With MACE-MPA-0 (machine-learned potential), we obtain for Sc4IrPd3 [P4/mmm] a V/N of 18 Å³ per atom.
Calculations on the scandium indium nitride ScIn5N6 [No. 115] with DFT-PBEsol yield a min. optical phonon freq. at Γ (imag. as negative) of 66.45 cm-1.
With DFT-PBEsol, we obtain for Ag2HgGeTe4 [No. 121] an ω_max(Γ) of the simulation cell of 214.5 cm-1.
With PET-OMat-S (machine-learned potential), we obtain for CsAgC2 [P4/mmm] a min. optical phonon freq. at Γ (imag. as negative) of 25.86 cm-1.
Calculations on MgTe [P42/mnm] with DFT-HSE06 yield a V/N of 35 Å³ per atom. In experiments on MgTe (P63mc), the volume is 33.00 Å³/atom (diffraction).
Calculations on Ru2Ge3 [P-4c2] with DFT-HSE06 yield a cell parameter a of 5.707 Å, a lattice parameter c of 9.228 Å, a density ρ of 9.283 g/cm^3, an average distance from each atom to its closest neighbor of 2.400 Å, a shortest Ge–X distance (X in the first shell) of 2.375 Å and a longest Ge bond length in the first coordination shell of 2.583 Å. In experiments on Ru2Ge3 (P-4c2), a = 5.709 Å (tetragonal Ru2Si3 type, x-ray diffraction). In experiments on Ru2Ge3 (orthorhombic, Pbcn), the density is 9.23 g/cm³.
Calculations on the Hf-Nb-Cu compound HfNbCu [No. 129] with PET-MAD-S 1.6 (machine-learned potential) yield an E_f of -0.1 eV atom⁻¹.
Calculations on HfTi2Au2NiAl3 [No. 38] with AM05 yield a density of electronic states g(E) within roughly 0.2 eV on either side of the Fermi level of 0.521 states/eV per atom.
Calculations on the yttrium lutetium niobium oxide YLuNb2O8 [No. 8] with DFT-HSE06 yield a calculated E_g of 5.0 eV.
With r2SCAN+D3(BJ), we obtain for SiGeN2O [No. 4] an average high-frequency dielectric constant of 3.484 and a static refractive index n(0) averaged over directions of 1.867.
With DFT-r2SCAN, we obtain for the copper nickel oxide Cu2NiO2 [No. 164] a density ρ of 7.398 g/cm^3, an average distance from each atom to its closest neighbor of 2.066 Å, a cell parameter a of 2.842 Å, a lattice parameter c of 6.987 Å and a ⟨d_NN⟩ (Cu site, 4-fold coordination) of 2.240 Å.
Calculations on the Y-Ag-Ga compound Y2Ag2Ga [No. 65] with DFT-PBEsol (remark: without LO-TO splitting) yield an ω_max(Γ) of 183 cm-1.
Calculations on Ga2Al2P3Bi [No. 156] with DFT (LDA) yield an E_f of -0.3 eV atom⁻¹.
Calculations on the Mg-Zr-Ir-In compound MgZrIrIn [No. 216] (under uniaxial strain of +3% in the [110] direction, other dimensions fixed) with DFT-PBEsol yield an energy difference ΔE with respect to the unstrained lattice of 11.19 meV per atom and a uniaxial stress (tension positive) of 6.503 GPa.
Calculations on the Sc-Ti-Zr-Cu compound ScTiZr6Cu4 [No. 107] (-1.2% biaxial strain parallel to (001)) with SevenNet-l3i5 (machine-learned potential) yield an energy difference ΔE with respect to the unstrained lattice of 1.302 meV per atom and a mean in-plane stress σ_∥ (positive = tensile) of -0.929 GPa.
Calculations on the zinc cadmium gallium oxide ZnCdGa4O8 [No. 12] with DFT-HSE06 yield an average bond length from Zn to its 6 closest atoms of 2.106 Å and an average bond length from Cd to its 6 closest atoms of 2.203 Å.
Calculations on HgZn3Te2S2 [Cm] with Stillinger-Weber (force field) yield a V/N of 25 Å³ per atom.
Calculations on chalcopyrite CdSnAs2 [I-42d] (+1% uniaxial strain along [110]) with DFT-r2SCAN (remark: without LO-TO splitting) yield an ω_max(Γ) of 225 cm-1.
Calculations on Cd3ZnS3Te [P3m1] (+1.5% biaxial strain in the (0001) plane) with DFT-r2SCAN (remark: without LO-TO splitting) yield an ω_max(Γ) of 316 cm-1.
With DFT-HSE06, we obtain for the calcium magnesium niobium boride CaMgNb2B8 [No. 71] a density of electronic states g(E) within roughly 0.4 eV on either side of the Fermi level of 0.177 states/eV per atom.
Calculations on the zinc gallium oxide Zn2Ga2O5 [No. 160] with DFT-r2SCAN yield a min. optical phonon freq. at Γ (imag. as negative) of 64.33 cm-1.
With PBEsol+D3(BJ), we obtain for Au2SiS3 [No. 9] a calculated smallest direct gap of 1.818 eV.
Calculations on the tin lead sulfide Sn3PbS8 [No. 148] with OFR2 yield a V/N of 26 Å³ per atom.
With MVS, we obtain for GaAl3N3As [No. 8] (under 8 GPa pressure) a density of electronic states g(E) within roughly 0.2 eV on either side of the Fermi level of 0.039 states/eV per atom.